{"compound": "orthorhombic Ag2CuAl5", "space_group": "Cmmm, No. 65", "method": "EAM (force field)", "bulk modulus [GPa]": 103}
{"compound": "CsCl-type BaO", "space_group": "Pm-3m", "method": "r2SCAN", "hole effective mass (harmonic mean over directions) [mₑ]": 0.940}
{"compound": "RbLiMoO4", "space_group": "P31c", "system": "-0.5% biaxial strain in the (0001) plane", "method": "HSE06", "calculated band-gap energy [eV]": 6.2}
{"compound": "CoNiCu3", "space_group": "Imm2", "system": "+5.4% shear strain between [001] and [010]", "method": "PBEsol", "magnetic moment per atom [μB per atom]": 0.4}
{"compound": "β-BeO", "system": "biaxial ε∥ = +1%, (001) plane", "method": "PET-OMAD-S+D3(BJ) (machine-learned potential)", "volume per atom [Å3/atom]": 7, "measured": "unstrained BeO (P42/mnm): volume 6.97 Å³/atom (diffraction)"}
{"compound": "LaYRu2CSi2", "space_group": "Cm", "method": "PET-OMat-S (machine-learned potential)", "volume per atom [Å3/atom]": 18}
{"compound": "orthorhombic Al2S3", "space_group": "Pna21, No. 33", "method": "r2SCAN", "mass per unit volume [g/cc]": 2.732, "nearest-neighbor distance averaged over all atoms [Å]": 2.282, "unit-cell edge length a [Å]": 6.136, "length of lattice vector b [Å]": 10.47, "lattice parameter c [Å]": 11.36, "avg. 1NN shell distance (S site) [Å]": 2.411, "measured": "Al2S3 (hexagonal, P63mc): density 2.37 g/cm³"}
{"compound": "rhombohedral Cr3S4", "space_group": "R-3, No. 148", "method": "mBEEF", "volume per atom [Å3/atom]": 16, "measured": "Cr3S4 (C2/m): volume 15.71 Å³/atom (diffraction)"}